crystal; space group; system; method; remark; result; experiment
hexagonal La2O3; P-3m1; at 3 GPa; DFT-PBE; -; "lattice parameter a 3.918 angstrom; cell length c 6.083 angstrom; density 6.690 g/cc; average distance from each atom to its closest neighbor 2.427 angstrom"; "La2O3 (P-3m1) at ambient pressure: density = 6500 kg/m³; La2O3 (hexagonal, P-3m1) at ambient pressure: a = 3.937, c = 6.13 Å"
Ge3Sn2C3; P3m1, no. 156; -; rev-vdW-DF2; -; "lattice parameter a 2.997 angstrom; cell length c 16.75 angstrom; density 6.262 g/cc; average distance from each atom to its closest neighbor 2.058 angstrom; shortest Sn–neighbor distance in the first coordination shell 2.218 angstrom; longest Sn–X distance (X = first-shell neighbor) 2.997 angstrom"; -
tantalum lead selenide (TaPbSe2); P-6m2, no. 187; -; DFT (r2SCAN); -; "density of states N(E) averaged over approximately EF ± 0.2 eV 0.344 states/eV per atom; average vF 5.411 10⁵ m/s"; -
TiWC2; R-3m; -; DFT-PBEsol; -; "density 10.59 g/cc; average distance from each atom to its closest neighbor 2.153 angstrom; lattice parameter a 3.044 angstrom; cell length c 14.99 angstrom; average nearest-neighbor distance at the 6-coordinate Ti site 2.150 angstrom"; -
double perovskite NaLa2TaO6; -; -; DFT-PBEsol; -; "density 6.996 g/cc; average distance from each atom to its closest neighbor 2.096 angstrom; lattice parameter a 5.658 angstrom; lattice constant b 5.961 angstrom; cell length c 9.822 angstrom; β (conventional cell) 124.1 °"; -
AlNbCSi; R3m, no. 160; -; vdW-DF-cx; -; "density of states N(E) averaged over approximately EF ± 0.2 eV 0.283 states/eV per atom; average vF 5.824 10⁵ m/s"; -
GaInAsSb; R3m; -; DFT-PBE; -; second-order elastic constant C44 23.39 GPa; -
Ag2FBr; P4/nmm, no. 129; -; DFT-PBE; doubtful; reciprocal of the direction-averaged inverse hole effective mass 1.080 m0; -
Mg6SeTe5; Cmmm, no. 65; +2.4% biaxial strain parallel to (001), zero out-of-plane strain; DFT (LDA); -; computed band gap 0.24 eV; -
copper zinc iron oxide (CuZnFe4O8); R3m, no. 160; -; PBE+U; -; net spin moment 0.79 Bohr magnetons per atom; Cu0.5Zn0.5Fe2O4 (alloy, Fd-3m): saturation moment per atom = 0.671 μB
niobium tin telluride (NbSnTe4); P3m1, no. 156; -; revPBE; -; density of states N(E) averaged over approximately EF ± 0.2 eV 0.817 states/eV per atom; -
calcium hafnium aluminum carbide (Ca3Hf3Al2C2); P-4m2, no. 115; ε = +1% along [110], all other strain components zero; revTPSS; -; computed band gap 0.00 eV; -
ordered Ge2.5Si0.5N4; R-3m, no. 166; biaxially strained by +0.75% in the (11-20) plane; DFT-PBE; -; "lattice parameter a 5.855 angstrom; cell length c 14.36 angstrom; density 5.912 g/cc; average distance from each atom to its closest neighbor 1.938 angstrom; shortest Si–neighbor distance in the first coordination shell 1.941 angstrom; longest Si–X distance (X = first-shell neighbor) 1.947 angstrom"; -
hexagonal Li3Sb; P63/mmc; -; GW (G₀W₀@PBEsol); -; computed band gap 1.11 eV; band gap = 1.0 eV (hexagonal, n-type)
scandium indium gallium nitride (ScInGaN3); C2/m, no. 12; -; PET-OMat-S (machine-learned potential); -; lowest zone-center optical phonon frequency (negative if imaginary) -132.6 1/cm; -
cobalt platinum silicide (CoPt2Si6); I4/mmm, no. 139; -; DFT-PBEsol; -; density of states N(E) averaged over approximately EF ± 0.2 eV 0.166 states/eV per atom; -
ordered In0.5Ga0.5N; P63mc, no. 186; at a pressure of 2 GPa; DFT-PBEsol; doubtful: the gap is so narrow that the bands may be inverted; reciprocal of the direction-averaged inverse hole effective mass 0.693 m0; -
Cu2OSe; P-4m2, no. 115; +4.5% [100]/[001] shear strain; DFT-PBE; -; "density of states N(E) averaged over approximately EF ± 0.2 eV 0.442 states/eV per atom; average vF 4.591 10⁵ m/s; energy difference ΔE with respect to the unstrained lattice 0.238 meV per atom; shear stress 0.123 GPa"; -
strontium manganese nickel fluoride (SrMnNiF7); C2, no. 5; -; PBE+U; -; E_form -3.05 eV per atom; -
y-YDS; -; -; DFT (LDA); -; computed minimum vertical band gap 5.335 eV; -
lutetium tantalate; P21, no. 4; -; DFT-PBE; doubtful; reciprocal of the direction-averaged inverse hole effective mass 2.102 m0; -
sodium manganese hydride (NaMnH3); Pm-3m, no. 221; -; DFT-PBEsol; "not the ground state; doubtful: the gap is so narrow that the bands may be inverted"; reciprocal of the direction-averaged inverse hole effective mass 0.539 m0; -
α-NaAlO2; R-3m; +1% uniaxial strain along [1-100]; PBE+D3; doubtful; reciprocal of the direction-averaged inverse hole effective mass 1.069 m0; -
rock-salt barium telluride; -; ε = -4.5% along [111], all other strain components zero; DFT-PBEsol; without LO-TO splitting; highest optical phonon frequency at Γ 106 1/cm; -
lanthanum scandium vanadium oxide (La2ScVO6); P4/mmm, no. 123; -; DFT-PBEsol; -; "density 6.344 g/cc; average distance from each atom to its closest neighbor 2.113 angstrom; lattice parameter a 3.945 angstrom; cell length c 7.900 angstrom; average nearest-neighbor distance at the 6-coordinate V site 1.953 angstrom"; -
Li4SnS3O; Cmc21, no. 36; -; HSE06@PBE; -; computed minimum vertical band gap 2.754 eV; -
ordered Ta0.5Nb0.5WAs4; Cm, no. 8; biaxially strained by -2% in the (100) plane; PET-MAD-S 1.6 (machine-learned potential); -; volume per atom 17.2 A^3/atom; -
CoCl2; C2/m; -; vdW-DF-cx; -; net spin moment 0.00 Bohr magnetons per atom; -
lithium silver germanide (LiAg2Ge); Fm-3m, no. 225; -; PET-MAD-S 1.6 (machine-learned potential); -; volume per atom 16.1 A^3/atom; volume = 15.82 Å³/atom (diffraction)
Ba2TiSnO6; P4/mmm; -2.25% biaxial strain in the (001) plane; PET-OMat-S (machine-learned potential); -; "energy difference ΔE with respect to the unstrained lattice 13.66 meV per atom; average of the two in-plane principal stresses (tension taken as positive) -7.342 GPa"; -
thallium aluminum oxide (TlAlO2); Fd-3m, no. 227; -; DFT (LDA); -; computed band gap 2.07 eV; -
KFe2As2; I4/mmm; -1.5% uniaxial strain along [110]; DFT-PBE; -; "density of states N(E) averaged over approximately EF ± 0.2 eV 0.807 states/eV per atom; spin polarization near EF -59.76 %; maximum local spin moment 1.000 μ_B; energy difference ΔE with respect to the unstrained lattice 1.273 meV per atom; tension-positive uniaxial stress -1.286 GPa"; -